Simulation summary

Crystal; Space group; System; Method; Cell volume per atom [Å^3/atom]; observed
NbPt3S8; P-3m1; -; rVV10; 20; -
TeP2O6F2; P-3; +1% biaxial strain in the (0001) plane; HSE06+D3; 15; -
Bi2SiO5; Cmc21; -1% uniaxial strain along [100]; r²SCAN; 14; -
NbTi3N4; Pmmm; -; r2SCAN+SOC; 10; -
MgInBi; F-43m; -; GGA-PBEsol; 29; -
ordered Mg1.5Zn0.5SiO4; Cm; +2% uniaxial strain along [001]; MACE-MPA-0 (machine-learned potential); 9; -
Sc2Zr2Au; I4/mmm; -; MACE-MPA-0 (machine-learned potential); 22; -
In2BiSbS2; Cm; -; SevenNet-0+D3(BJ) (machine-learned potential); 27; -
V2Sn; I4/mmm; +1% biaxial strain in the (100) plane; GAM; 16; -
TiNi2Si2; I4/mmm; -; PET-OMat-S (machine-learned potential); 13; -
ordered SiSbTe0.5Se2.5; P1; at 1 GPa; r2SCAN+D3(BJ); 26; -
BeO; F-43m; +3% biaxial strain in the (001) plane; WC; 7; unstrained BeO (P63mc): volume 6.90 Å³/atom (diffraction)
Na2TeSOF4; Cm; -; GGA-PBEsol; 17; -
HfZrN2O; I4mm; -; LDA; 17; -
Sc3ZrCu2; P4/mmm; +1.2% biaxial strain in the (001) plane; PET-OMat-S (machine-learned potential); 19; -
Cd4SnTe5; R-3m; -; GGA-PBEsol; 28; -